Calculated properties

Formula	Space group	Case	Functional	Remark	Calculated bandgap energy [eV]	lab value
Li2KInF6	Fm-3m	-	LDA	-	4.34	-
ordered Si0.125Ge0.875	Pmm2	-	RPBE	-	0.00	-
ordered Mg0.5Zn0.5O	P4/mmm	-1.6% axial strain in the [110] direction	GW (G0W0@PBE)	-	2.92	Mg0.5Zn0.5O (alloy): band gap = 4.5 eV (film)
Si2GeO6	C2	-1.5% axial strain in the [100] direction	PBE+D3(BJ)	-	4.63	-
ScInO3	R3c	-	AM05	-	2.88	-
ordered W0.5Mo0.5Te2	P-3m1	-	HSE06@PBE	-	1.11	-
K2Na2OI2	I4/mmm	+1.2% biaxial strain in the (001) plane	HSE06@PBE	-	2.98	-
MoReSe4	P-6m2	in the unit cell of MoReS4	SCAN	-	0.00	-
Ga2AlN3	Immm	-	optB88-vdW	-	1.20	Ga2AlN3 (alloy, P63mc): band gap = 4.09 eV (film, photoluminescence peak)
α-Al2O3	R-3c	-1.2% biaxial strain in the (0001) plane	GW (G0W0@PBE)	-	8.82	unstrained Al2O3 (sapphire, R-3c): band gap = 9.0 eV (300 K)
CaAl2HfO6	I-42m	-	mBJ	-	4.74	-
Al3Fe	Pm-3m	under biaxial strain of -3.6% in the (110) plane	r2SCAN	doubtful	0.00	-